compound & symmetry & case & functional & remark & result & experiment \\
\hline
YAlO3 & R-3c & (11-20) surface, 7.9 Å film & SevenNet-l3i5 (machine-learned potential) & - & γ_surf 1.2 J/m^2 & - \\
SnSi5Ge6 & #156 & Bi_{Sn}, 1/4 substitution & DFT-r2SCAN & - & substitution energy 1.0 eV & - \\
RuPt & P-6m2 & (11-20) surface, 9.6 Å film & DFT-r2SCAN & - & workfunction 4.9 eV & - \\
(010)-oriented Sr3As4 surface & #43 & 4.4 Å thick layer & DFT-r2SCAN & - & EA 2.2 eV & - \\
Ge3SiO8 & #10 & F_{O} (site 2 of 4), 6.25% F doping & DFT-r2SCAN & - & length of lattice vector a 4.415 Å; b-axis length 2.861 Å; unit-cell edge length c 8.836 Å; avg. dopant–NN distance (3 neighbors) 2.026 Å; volume change per atom 3.903 % & - \\
Fe2AsCl & - & sheet & DFT-PBEsol & - & electronic density of states near the Fermi level (within about 0.4 eV) 0.539 states/eV per atom; spin polarization ratio near the Fermi energy 18.52 %; maximum atom-resolved spin moment 2.318 μB & - \\
B2 cesium chloride & - & - & vdW-DF-cx & - & V/N 33 Å3/atom & volume 34.84 Å³/atom (diffraction) \\
Rb2H4ZnCdO2I6 & P1 & - & DFT-PBEsol & - & enthalpy of formation -1.1 eV atom⁻¹ & - \\
niobium dioxide & #194 & nanosheet, 1L & PBE+D3(BJ) & - & cleavage energy Ecl 0.4 J/m^2 & - \\
gold & #229 & - & DFT-PBEsol & doubtful & mass density 18.84 g/cc & Au (Fm-3m): density 19.32 g/cm³ (cast) \\
CrMoCN & P3m1 & (11-20) surface, 5.6 Å film & DFT-PBE & doubtful & γ_surf 2.3 J/m^2 & - \\
SnSi4C5 & #82 & Sn_{Si} (q = 0), supercell of 30 atoms & DFT-PBEsol & - & average outward displacement of the defect's nearest neighbors 0.205 Å; maximum host-atom displacement 0.215 Å & - \\
yttrium tantalate & #4 & Y_{i} (q = 0), supercell of 24 atoms & DFT-PBE & - & maximum host-atom displacement 0.508 Å & - \\
Hf5CN4 & R-3m & - & DFT-PBE & - & length of lattice vector a 3.230 Å; unit-cell edge length c 39.53 Å & - \\
GaAlO3 & R-3 & (11-20) surface, 4.9 Å film & HSE06@PBE & - & calculated smallest valence-to-conduction band gap at the same k-point 3.615 eV & GaAlO3 (alloy, R-3c): band gap 6.45 eV (film, XPS energy-loss onset) \\
CaCl2-type germanium dioxide & - & N_{O}, biaxial ε∥ = -1% on (100), doping level 1/16 & PBEsol+D3(BJ) & - & net μ_spin per cell 0.999 μB; maximum atom-resolved spin moment 0.557 μB & - \\
Ba2SrHf3O9 & #65 & - & rSCAN & - & electron effective mass m* 0.49 mₑ & - \\
CdZn4O5 & #8 & - & SevenNet-0 (machine-learned potential) & - & V/N 13 Å3/atom & - \\
HfZrSi2O8 & #119 & V_{Si} (q = 0) (site 1 of 2), supercell of 36 atoms & DFT-r2SCAN & - & net μ_spin per cell 4 μB; maximum atom-resolved spin moment 0.761 μB & - \\
TaMo & #65 & Nb_{Mo}, 25% Nb doping & DFT-PBE & - & electronic density of states near the Fermi level (within about 0.4 eV) 0.865 states/eV per atom & - \\
3R-WS2 & R3m & sheet, 1 layer & DFT (LDA) & - & cleavage energy Ecl 0.2 J/m^2 & - \\
(100)-oriented TiRuO4 surface & #65 & 6.4 Å thick layer & WC & doubtful: it includes the strain energy of another functional's geometry & γ_surf 1.0 J/m^2 & - \\
Sr2HfZrO6 & I4/m & - & DFT-PBE & doubtful: it includes the strain energy of another functional's geometry & energy relative to the composition-weighted average of SrHfO3 and SrZrO3 in their I4/mcm forms 0.227 meV/atom & - \\
boron nitride & #42 & nanosheet, 3 ML & DFT (LDA) & - & electron effective mass m* 0.42 mₑ & - \\
calcium metavanadate & #12 & Ca_{i} (q = 0), 27 atoms per supercell, pure elements as reference & PW91 & doubtful: it includes the strain energy of another functional's geometry & formation enthalpy -3.9 eV & - \\
indium antimonide & - & (110)-oriented film, ca. 12 Å thick & HSE06@PBE & - & calculated band gap 1.1 eV & - \\
V2CoNiSi2 & #115 & - & DFT-r2SCAN & doubtful & electronic density of states near the Fermi level (within about 0.4 eV) 0.529 states/eV per atom; spin polarization ratio near the Fermi energy 76.35 % & - \\
Al4C & #166 & - & PBE+D3 & - & calculated band gap 0.0 eV & - \\
Li2Zn2PAs & #160 & - & DFT-PBE & - & hole effective mass mh* harmonically averaged over directions 0.162 mₑ & - \\
(10-10)-oriented MnZnTe2 surface & #164 & 14.2 Å thick layer & DFT (LDA) & doubtful: it includes the strain energy of another functional's geometry & γ_surf 0.6 J/m^2 & - \\
Mg5ZnS2Se3Te & #6 & - & LAK & doubtful: it includes the strain energy of another functional's geometry & energy relative to the composition-weighted average of Zn6S2Se3Te and Mg6S2Se3Te in their Pm forms 13.35 meV/atom & - \\
Ba4ZrPb3O12 & #229 & - & DFT (LDA) & - & V/N 15 Å3/atom & - \\